First-principles data

fluorite-type LuH2 [Fm-3m], +1% biaxial strain in the (111) plane | r²SCAN | lowest optical phonon frequency at Γ (imaginary shown as negative) 986.8 cm⁻¹
cubic AgSn$_2$ [Fm$\bar{3}$m], in the IrSn$_2$ lattice | GGA-PBEsol | nearest-neighbor distance averaged over all atoms 2.749 Å | average distance from the Ag site to its 8 nearest neighbors 2.749 Å
In8 S1 Se1 Te6 [Cmm2, no. 35], external pressure of 2 GPa | r²SCAN | lattice constant a 7.001 Å | lattice constant b 11.68 Å | unit cell dimension c 11.62 Å | ρ 6.276 g/cc | nearest-neighbor distance averaged over all atoms 2.880 Å | shortest bond length from Te to its first coordination sphere 2.806 Å
rhombohedral Ge$_9$Si [R3m] | PET-OMat-S (machine-learned potential) | bulk modulus B$_0$ 58 GPa
MgO [P42/mnm], on the lattice of ZnO | LDA | lowest optical phonon frequency at Γ (imaginary shown as negative) 101.1 cm⁻¹ | one-third of the trace of the high-frequency dielectric tensor 2.898 | long-wavelength index of refraction (isotropic average) 1.702 | Δn (n$_e$ − n$_o$) -0.017; vs observed: unstrained MgO (Fm-3m): refractive index 1.736 (visible spectrum); unstrained MgO (NaCl type, Fm-3m): electronic permittivity 3
hexagonal S$_2$W [P6$_3$/mmc], uniaxially strained by -0.75% along [1$\bar{1}$00] | HSE06@PBE | computed band gap 1.34 eV; vs observed: S2W (layered van der Waals crystal, P63/mmc): band gap 1.4 eV (300 K, ionic liquid-gated ambipolar transistor transfer curves)
monoclinic IrPdSi$_4$Ti$_2$ [Pm] | PET-OMat-S (machine-learned potential) | average volume per atom 14.7 Å3/atom
cinnabar-type HgSe, (0001) biaxial strain, ε = +1% | PBE0@PBE | computed minimum direct band gap 1.792 eV; vs observed: unstrained HgSe (F-43m): band gap 0.0 eV (zero-gap material)
monoclinic Co$_3$GeNiSi$_3$ [Pm] | GGA-PBEsol | ρ 6.886 g/cc | nearest-neighbor distance averaged over all atoms 2.269 Å | lattice constant a 5.210 Å | lattice constant b 3.093 Å | unit cell dimension c 5.871 Å | interaxial angle β in the conventional cell 90.25 degrees
rhombohedral Mg$_3$O$_4$Zn [R$\bar{3}$m], uniaxially strained by -0.5% along [11$\bar{2}$0] | MACE-MPA-0 (machine-learned potential) | strain energy E$_s$ 0.191 meV/atom | uniaxial normal stress (compression negative) -1.267 GPa
cubic LiMg$_2$Pd [Fm$\bar{3}$m] | GGA-PBE | DOS within ~0.2 eV of E$_F$ 0.405 states/eV per atom | Fermi velocity averaged over the Fermi surface 8.301 10⁵ m/s
monoclinic B$_4$CoFeNi$_2$ [Pm] | SevenNet-l3i5 (machine-learned potential) (remark: without LO-TO splitting) | highest Γ-point phonon frequency 687 cm⁻¹
orthorhombic ZnSb [Pbca], at 8 GPa | GGA-PBEsol | maximum distance from Sb to its first-shell neighbors 2.784 Å | relative volume variation -10.48 %
TiAgCoAl [P4mm] | GGA-PBE | ρ 6.851 g/cc | nearest-neighbor distance averaged over all atoms 2.579 Å | lattice constant a 2.876 Å | unit cell dimension c 7.083 Å | average distance from the Ag site to its 14 nearest neighbors 2.981 Å
InGaPSb [P3m1] | PET-OMat-S (machine-learned potential) | average volume per atom 28.4 Å3/atom
CoNi3 [I4/mmm], +3% uniaxial strain along [001] | LDA | DOS within ~0.2 eV of E$_F$ 1.287 states/eV per atom | Fermi velocity averaged over the Fermi surface 2.568 10⁵ m/s | near-E$_F$ spin polarization -72.19 % | maximum spin magnetic moment on a single atom 1.642 Bohr magnetons; vs observed: unstrained CoNi3 (alloy, Fm-3m): ordered moment 1.9 μB (for Co, neutron diffuse scattering)
Sn5Si7 [Cm], +1% biaxial strain in the (001) plane | r²SCAN | lattice constant a 18.42 Å | lattice constant b 4.200 Å | unit cell dimension c 8.338 Å | ρ 4.182 g/cc | nearest-neighbor distance averaged over all atoms 2.493 Å | shortest bond length from Si to its first coordination sphere 2.371 Å
monoclinic AlAs$_2$B [Cm], (001) biaxial strain, ε = +1% | GGA-PBEsol | average volume per atom 19.0 Å3/atom
rhombohedral O$_8$SiSn$_2$W [R3m] | PET-MAD-S 1.6 (machine-learned potential) | average volume per atom 26.3 Å3/atom
cubic CdO$_8$Sc$_4$Zn [F$\bar{4}$3m] | MACE-MPA-0+D3(BJ) (machine-learned potential) (remark: without LO-TO splitting) | highest Γ-point phonon frequency 641 cm⁻¹
Ge3Si13 [Cm], -0.8% biaxial strain in the (001) plane | GGA-PBE | hole effective mass (harmonic mean over directions) 0.197 m0 | strain energy E$_s$ 1.519 meV/atom | average in-plane stress (tensile positive) -1.440 GPa
γ-N$_4$Si$_3$ [Fd$\bar{3}$m] | revPBE+D3(BJ) | computed minimum direct band gap 3.454 eV; vs observed: band gap 5.05 eV (γ, spinel, direct)
SnSi5 [P21/m], -2% biaxial strain in the (001) plane | r²SCAN | lattice constant a 5.512 Å | lattice constant b 3.891 Å | unit cell dimension c 12.07 Å | ρ 3.324 g/cc | nearest-neighbor distance averaged over all atoms 2.370 Å | shortest bond length from Si to its first coordination sphere 2.331 Å
tetragonal GaN$_2$Sc [P$\bar{4}$m2], ε = +4.5% along [100], all other strain components zero | revPBE | strain energy E$_s$ 20.08 meV/atom | uniaxial normal stress (compression negative) 10.14 GPa
Ga2AlAs3 [Imm2], +0.8% uniaxial strain along [010] | GGA-PBE | effective mass of electrons 0.04 m0
LiNbO3-type MgO$_3$Sn, uniaxially strained by -3% along [0001] | GGA-PBEsol (remark: without LO-TO splitting) | highest Γ-point phonon frequency 678 cm⁻¹
EuO [Fm-3m] | LDA | Fermi velocity averaged over the Fermi surface 1.388 10⁵ m/s | maximum spin magnetic moment on a single atom 6.666 Bohr magnetons; vs observed: ordered moment 6.9 μB (rock salt, for Eu)
monoclinic AlInN$_3$Y [P2$_1$] | GGA-PBE | hole effective mass (harmonic mean over directions) 1.880 m0
GaAl5As6 [P3m1] | GGA-PBE (remark: without LO-TO splitting) | highest Γ-point phonon frequency 375 cm⁻¹
orthorhombic AlAs$_7$B$_6$ [Fmm2] | PBE+D3(BJ) | enthalpy of formation 0.46 eV atom⁻¹
orthorhombic CrMnO$_4$ [Cmmm], under 15 GPa | GGA-PBEsol | average volume per atom 8.7 Å3/atom; vs observed: CrMnO4 (Cmcm) at ambient pressure: volume 12.84 Å³/atom (298 K, diffraction)
Ga2NP [P-3m1], on the lattice of Al2NP | r²SCAN | DOS within ~0.2 eV of E$_F$ 0.278 states/eV per atom | Fermi velocity averaged over the Fermi surface 10.66 10⁵ m/s